Simulation summary

GGA-PBE gives half-Heusler ZrNiGe an electron effective mass m* of 0.68 m₀.
r²SCAN gives HfNiGe (F-43m) (-1.2% biaxial strain in the (001) plane) (remark: doubtful) an electron effective mass m* of 0.67 m₀.
GGA-PBEsol gives cubic GaP (under biaxial strain of -2.4% in the (001) plane) an electron effective mass m* of 0.31 m₀. Measurements on unstrained GaP (zincblende, F-43m) find an electron mass of 0.35 m_e.
LDA gives rock-salt BaTe (Fm-3m) (+1% biaxial strain in the (110) plane) (remark: doubtful) an electron effective mass m* of 0.34 m₀.
rSCAN gives wurtzite BP an electron effective mass m* of 0.34 m₀. Experiment gives BP (zincblende, F-43m) an electron mass of 0.67 m_e (300 K).
GGA-PBEsol gives Ba2Mg4BiAs3 (Cm) (remark: doubtful) an electron effective mass m* of 0.34 m₀.
r²SCAN predicts that TiSi3C4 (P-4m2) (+2% biaxial strain in (001), no Poisson relaxation) (remark: doubtful) has an electron effective mass m* of 0.39 m₀.
GGA-PBE gives zinc-blende CdTe (F-43m) an electron effective mass m* of 0.05 m₀. Measurements on it find an electron mass of 0.11 m_e (density-of-states).
GGA-PBEsol gives InBN2 (P-4m2) an electron effective mass m* of 0.16 m₀.
GGA-PBEsol predicts that Sc2InN3 (P-3m1) has an electron effective mass m* of 0.52 m₀.
LDA predicts that antifluorite Li2Te (Fm-3m) has an electron effective mass m* of 0.35 m₀.
GGA-PBEsol gives BPS4 (I-4) an electron effective mass m* of 2.05 m₀.
PW91 predicts that MgGeN2 (R-3m) has an electron effective mass m* of 0.40 m₀.
LAK predicts that the magnesium oxide MgO (Fm-3m) (under biaxial strain of -2.4% in the (111) plane) has an electron effective mass m* of 0.38 m₀.
r²SCAN predicts that Al2AsSb (P-4m2) (at 1 GPa) has an electron effective mass m* of 0.20 m₀.
GGA-PBEsol predicts that O3-NaScO2 (remark: doubtful) has an electron effective mass m* of 1.11 m₀.
GGA-PBE predicts that the copper chloride CuCl (F-43m) (at the lattice parameters of CuBr) (remark: doubtful: the gap is so narrow that the bands may be inverted) has an electron effective mass m* of 0.18 m₀. In experiments on unstrained CuCl (F-43m), the electron mass is 0.43 m_e (experimental value from a literature table).
TPSS gives the potassium palladium fluoride K2PdF4 (P4/mmm) (remark: doubtful) an electron effective mass m* of 2.89 m₀.
LDA gives Al4As3Sb (I-42m) an electron effective mass m* of 0.20 m₀.
GGA-PBEsol predicts that 3C-SiC (F-43m) (+2% uniaxial strain along [110], other dimensions held) (remark: doubtful: the result may have an error that comes from the set-up or the analysis) has an electron effective mass m* of 0.30 m₀. As measured, unstrained SiC (3C, F-43m) has an electron mass of 0.32 m_e (conductivity).
GGA-PBEsol gives the yttrium aluminum nitride YAlN2 (P3m1) (under biaxial strain of -3% in the (0001) plane) an electron effective mass m* of 0.27 m₀.
PBEsol+D3 gives rock-salt NaCl (Fm-3m) an electron effective mass m* of 0.39 m₀.
GGA-PBEsol predicts that YScGa2N4 (P4mm) (on the lattice of YScIn2N4) (remark: doubtful: the gap is so narrow that the bands may be inverted) has an electron effective mass m* of 0.11 m₀.
r²SCAN gives zinc-blende AlAs an electron effective mass m* of 0.32 m₀. In the lab, AlAs (F-43m) shows an electron mass of 0.71 m_e (zinc blende, density-of-states).
RPBE gives GeSiO4 (I-4) an electron effective mass m* of 0.56 m₀.
PBEsol+D3 predicts that beta-Li3Sb (strained +1.8% in shear between [001] and [110]) (remark: doubtful: differences from other cells or methods may come from unequal k-meshes, smearings or other settings) has an electron effective mass m* of 0.35 m₀.
GGA-PBEsol predicts that the potassium oxide KO (P6_3/mmc) has an electron effective mass m* of 1.01 m₀.
LDA gives the gallium aluminum arsenide Ga3AlAs4 (R3m) an electron effective mass m* of 0.04 m₀.
LDA gives KAs4O6Cl (P6/mmm) an electron effective mass m* of 1.01 m₀.
GGA-PBEsol predicts that scheelite-type CaWO4 has an electron effective mass m* of 3.42 m₀.
GGA-PBEsol gives the magnesium phosphide Mg3P2 (P-3m1) an electron effective mass m* of 0.33 m₀.
GGA-PBEsol predicts that hexagonal La2O2S (P-3m1) has an electron effective mass m* of 0.93 m₀.